Simulation summary

| Compound | Symmetry | Case | Functional | Remark | Mean atomic volume [Å³ per atom] | lab value |
|---|---|---|---|---|---|---|
| NiCuZn₂ | Pmmm | - | PET-OMat-S (machine-learned potential) | - | 12 | - |
| W₂IrAg | Pmm2 | - | optB86b-vdW | - | 15 | - |
| CdIn₂SnO₆ | P6̄m2 | - | DFT (LDA) | - | 13 | - |
| TiTaW | Imma | -3.6% uniaxial strain along [001] | DFT (PBEsol) | - | 16 | - |
| GeSi₄C₅ | I4̄m2 | - | GFN1-xTB (tight binding) | - | 11 | - |
| ScInN₂ | P3m1 | - | DFT (r2SCAN) | - | 15 | - |
| TaNb₃As₂P₂ | Cm | +2% biaxial strain in the (001) plane | DFT (r2SCAN) | - | 17 | - |
| cubic BP | - | - | WC | - | 12 | volume = 11.77 Å³/atom (diffraction) |
| ZrTi₂O₆ | C222 | at 1.5 GPa | DFT (PBEsol) | - | 21 | - |
| orthorhombic OsB2 | Pmmn | - | DFT (r2SCAN) | - | 9 | volume = 9.14 Å³/atom (diffraction) |
| B₂NP | Cm | +1.2% uniaxial strain along [001] | SevenNet-0+D3(BJ) (machine-learned potential) | - | 9 | - |
| AgInTe2 | I-42d | - | PBE+D3 | - | 34 | volume = 33.02 Å³/atom (diffraction) |
| ZnGeN2 | R-3m | - | DFT (PBEsol) | - | 10 | ZnGeN2 (Pna21): volume = 11.40 Å³/atom (diffraction) |
| AuSbTe₂ | P3m1 | - | PET-OMat-S (machine-learned potential) | - | 37 | - |
| CaZrPd₄Bi₂ | R3̄m | +0.5% biaxial strain in the (0001) plane | DFT (PBEsol) | - | 20 | - |
| CrMnSbO₆ | P4₂nm | - | PBE+U | - | 11 | - |
| TiTaO₄ | Pmn2₁ | -1% biaxial strain in the (100) plane | DFT (PBE) | - | 11 | - |
| CrFeO₃ | R3̄ | +2.4% uniaxial strain along [0001] | DFT (PBE) | - | 10 | - |
| HgBeS2 | P4/mmm | - | DFT (PBEsol) | - | 17 | - |
| Ge₇Se₆Te | C2/m | at 1.5 GPa | DFT (LDA) | - | 21 | - |
| SiGe7 | P-43m | -1.6% biaxial strain in the (111) plane | DFT (PBEsol) | - | 22 | - |
| HfZr3WC5 | R3m | -3% uniaxial strain along [11-20] | PET-OMAD-S (machine-learned potential) | - | 12 | - |
| Cu₄In₃ScO₈ | C2/m | - | DFT (LDA) | - | 13 | - |
| Y2Sc5InN8 | Cmmm | - | DFT (LDA) | - | 12 | - |
| Pr₃InO | Pm3̄m | - | MACE-MPA-0 (machine-learned potential) | - | 25 | volume = 24.73 Å³/atom (120 K, diffraction) |
| In4GaSbAs4 | I4mm | - | DFT (LDA) | doubtful: it relaxed to a cell whose proportions differ from the given one's by over 8% | 22 | - |
| PtPdSi₂ | Pmn2₁ | +1.6% biaxial strain in the (100) plane | DFT (PBE) | - | 16 | - |
| LaSc₂RuO₆ | R3 | - | DFT (PBEsol) | - | 12 | - |
| In₃AlAs₄ | R3m | -1.5% biaxial strain in the (0001) plane | CHGNet 0.3.0+D3(BJ) (machine-learned potential) | - | 26 | - |
| hexagonal BN | - | -0.75% biaxial strain in the (0001) plane | GFN1-xTB (tight binding) | - | 9 | unstrained BN (P63/mmc): volume = 9.04 Å³/atom (diffraction) |
| Ru2GeSi | P4/mmm | +2% biaxial strain in the (110) plane | DFT (r2SCAN) | - | 13 | - |
| NaYbS2 | R-3m | +2% uniaxial strain along [0001] | DFT (r2SCAN) | - | 22 | unstrained NaYbS2 (R-3m): volume = 21.68 Å³/atom (293 K, diffraction) |